We ran PET-OMat-S (machine-learned potential) on a neutral Al vacancy in Fe2GaAl [P4/mmm] (32-atom cell, from the pure elements) and found that its E_form is 2.1 eV.
We ran PET-OMat-S (machine-learned potential) on the Ge_In defect in Ba2 In1 O6 Sb1 [Fm-3m, #225] (1 out of 4) and found that its ΔE_sub is 0.9 eV.
We ran WC on the Cd_In defect in ordered In0.5Ga0.5S0.5Se0.5 [P2/m, #10] (1 out of 8) and found that its computed widest band gap in the vicinity of the Fermi level is 0.762 eV and its computed E_gap (HOMO-LUMO) is 0.000 eV.
We ran DFT-PBEsol on the (10-11) face of La2 Sr1 [P-3m1, #164] (9.3 Å thick film) and found that its electronic DOS in a window of about ±0.2 eV centered on the Fermi energy is 1.743 states/eV per atom.
We ran DFT-PBEsol on a neutral Ru-on-Co antisite in Ti3TaRu3Co [P4mm] (32-atom cell) and found that its electronic DOS in a window of about ±0.4 eV centered on the Fermi energy is 0.564 states/eV per atom, its spin polarisation near the Fermi level is 7.52 %, its net μ_spin per cell is 4.838 μB and its highest spin moment of any atom is 1.275 μB.
We ran DFT-PBEsol on the Al_Fe defect (next to 8 Fe) in D03 Fe3Ga [Fm-3m, #225] (1 out of 24) and found that its ΔE_sub is -0.1 eV.
When the N_i⁰ defect in Bi1 Zr1 [P2_13, #198] (32 atoms per supercell) is calculated with hybrid DFT (HSE06), the electronic DOS in a window of about ±0.4 eV centered on the Fermi energy is 0.376 states/eV per atom.
We ran PET-OMAD-S (machine-learned potential) on Al1 Ga2 Zr6 [P-62m, #189] and found that its bulk modulus B0 is 98 GPa.
We ran hybrid DFT (HSE06) on As substituting for Te in K2Na2SeTe [P4mm] (1 in 8) (remark: doubtful) and found that its computed widest band gap in the vicinity of the Fermi level is 1.096 eV.
When a neutral Se vacancy (site 5 of 8) in MgZnSe2 [Cm] (32-atom cell, from the pure elements) is calculated with DFT (LDA) (remark: doubtful: it includes the strain energy of another functional's geometry), the E_form is 3.7 eV.
When the (111) face of Ba2 H6 Os1 [Fm-3m, #225] (13.8 Å thick film) is calculated with hybrid DFT (HSE06), the E_vac − E_VBM is 3.2 eV.
When the (110) face of Fe1 Pt5 [P4/mmm, #123] (7.7 Å thick film) is calculated with DFT (LDA), the magnetic moment is 0.6 μB per atom.
When Au1 Ba2 Se1 [Cmcm, #63] is calculated with DFT-PBEsol, the lowest q = 0 optical phonon frequency ν_opt (minus sign if imaginary) is 25.05 cm-1.
We ran PET-OMat-S (machine-learned potential) on Si substituting for Ni in L12 PtNi3 [Pm-3m] (1 in 24) and found that its ΔE_sub is -1.4 eV.
When Be2 N2 Sr1 [I4/mcm, #140] is calculated with SevenNet-0 (machine-learned potential), the V/N is 12 Å³/atom. When it is measured, the volume is 11.93 Å³/atom (diffraction).
When the (110) face of Ni2 Rh1 Sc3 [P4/mmm, #123] (8.9 Å thick film) is calculated with DFT-PBEsol, the work function φ is 3.8 eV.